At the PBE+U level, trigonal CoZn4O5 (space group P3m1) shows a magnetic moment per atom of 0.30 Bohr magnetons per atom.
According to rev-vdW-DF2, monoclinic Pb8S2Se5Te (space group Pm) has a volume per atom of 29.3 Å³/atom.
According to DFT-PBE, Mo5Ge3 (space group I4/mcm) has a ΔE_f of -0.11 eV per atom.
According to DFT-PBEsol, cubic PbSi (space group Fm-3m) (remark: doubtful: it includes the strain energy of another functional's geometry) has a relative total energy (I-4m2 phase taken as zero) of -11.78 meV atom⁻¹.
At the DFT-PBE level, rhombohedral In6PAs4Sb (space group R3) (+0.5% uniaxial strain along [1-100]) shows a lattice parameter along the a axis of 7.626 Å, a cell length c of 21.62 Å, a volumetric mass density of 5.242 g/cm^3, a nearest-neighbor distance averaged over all atoms of 2.659 Å, a minimum first-shell coordination distance d_min of As of 2.678 Å and a first-shell As bond distance (max.) of 2.706 Å.
At the PBE+D3 level, cubic aluminum phosphide shows a computed electronic band gap of 1.59 eV. In experiments on it, the band gap is 2.5 eV.
At the DFT-PBEsol level, Ta3Co3Ge2Si (space group P-6) shows an electronic density of states near the Fermi level (within about 0.2 eV) of 0.755 states/eV per atom.
According to DFT-PBEsol, a sheet of Bi3InSeSTe4 has a nearest-neighbor distance averaged over all atoms of 2.895 Å, a geometric thickness (center to center of the outermost atoms) of 7.372 Å, a lattice parameter along the a axis of 4.192 Å, a b-axis lattice constant of 7.284 Å and a mean bond length between the In site and its 6 nearest neighbours of 2.886 Å.
At the rVV10 level, double perovskite MgLa2TiO6 (+3% uniaxial strain along [100]) shows a computed electronic band gap of 3.03 eV.
At the DFT-PBE level, half-Heusler LuNiBi (-1.5% biaxial strain in the (001) plane, other dimensions held) (remark: without LO-TO splitting) shows a maximum zone-center phonon frequency (no LO-TO splitting) of 181 1/cm.
At the PET-MAD-S 1.6 (machine-learned potential) level, monoclinic YGaAlN3 (space group P2_1) shows a volume per atom of 12.8 Å³/atom.
At the B3LYP level, γ-germanium nitride (space group Fd-3m) shows a computed electronic band gap of 3.89 eV.